DFT results

1. (11-20)-oriented Sc4IrCoNi2 surface (space group R-3m), t_film = 11.1 Å: GGA-PBEsol E_vac − E_F 3.85 eV
2. Ru5Rh (space group Cm), (010) surface, 6.7 Å film: HSE E_vac − E_F 4.48 eV
3. Pt3Se4Te2 (space group R3), As substituting for Te (site 2 of 2), 1 in 8: r²SCAN (remark: doubtful: it includes the strain energy of another functional's geometry) substitution energy 0.12 eV
4. cesium dibromoiodate(I) (CsIBr2) (space group R-3m), (11-20) surface, t_film = 12.8 Å: GGA-PBEsol VBM depth below vacuum 5.83 eV
5. LaRh2CoGa4 (space group R-3m): SevenNet-0 (machine-learned potential) enthalpy of formation -0.63 eV/atom
6. GeI2 (space group P-3m1): rev-vdW-DF2 average volume per atom 36.1 Å^3/atom; vs experiment: GeI2 (P-6m2): volume = 32.94 Å³/atom (diffraction)
7. strontium yttrate (SrY2O4) (space group Fd-3m), In_Y, 1/8 substitution: SevenNet-l3i5 (machine-learned potential) substitution energy 5.05 eV
8. ditantalum pentoxide (Ta2O5) (space group Cmmm), Ce_Ta, 1/12 substitution: HSE (remark: doubtful: it includes the strain energy of another functional's geometry) substitution energy 2.38 eV